Simulation summary

- Rb2VF6 (I4/mmm, no. 139): r²SCAN compression modulus 20 GPa
- In2TeSe (P-6m2, no. 187): r2SCAN+rVV10 compression modulus 25 GPa
- PrMnO4 (I41/amd): r²SCAN compression modulus 121 GPa
- ScNi2Si3 (I4/mmm, no. 139): PBEsol compression modulus 151 GPa
- MnAs2O6 (P-31m, no. 162): r2SCAN+U compression modulus 153 GPa
- SrCaMgAs2 (Cmc2_1, no. 36): r2SCAN+rVV10 compression modulus 45 GPa
- LaAsP4 (P21/m): r2SCAN+D4 compression modulus 60 GPa
- ErCrO3 (Pnma): r2SCAN+U compression modulus 214 GPa
- tantalum tetratelluride (P4/mcc, no. 124): r2SCAN+rVV10 compression modulus 42 GPa
- Mg2Si2AsP3 (C2, no. 5): r²SCAN compression modulus 75 GPa
- tetragonal CrB (I41/amd): r²SCAN compression modulus 272 GPa [measured: CrB (Cmcm): bulk modulus 269 GPa (powder, X-ray diffraction under hydrostatic compression)]
- Cu4S3Br (Pmn21): r²SCAN compression modulus 74 GPa
- C2H7B7P2ICl (P2_1/c, no. 14): r²SCAN compression modulus 5 GPa
- cubic K2SnCl6 (Fm-3m): r2SCAN+rVV10 compression modulus 20 GPa [measured: bulk modulus 14.3 GPa]
- Cu5S4 (I-42m, no. 121): r²SCAN compression modulus 90 GPa
- SmFe2Al (Pmma): r²SCAN compression modulus 86 GPa
- CaIrO3 (Pnma): r²SCAN compression modulus 194 GPa [measured: bulk modulus 198 GPa (single crystal, single-crystal compression to 8 GPa)]
- Zr3ZnO (Cmcm, no. 63): r²SCAN compression modulus 143 GPa
- Cr5Si (Cmmm): PBEsol compression modulus 269 GPa
- Cs2Mo3O10 (C2/c): r2SCAN+U compression modulus 21 GPa
- Ti3AlO (Cmcm, no. 63): r²SCAN compression modulus 155 GPa
- CaAs2P (P-1, no. 2): r2SCAN+rVV10 compression modulus 51 GPa
- nickel sulfate (Cmcm, no. 63): r2SCAN+U compression modulus 94 GPa
- sodium octafluoroprotactinate(V) (I4/mmm, no. 139): r²SCAN compression modulus 49 GPa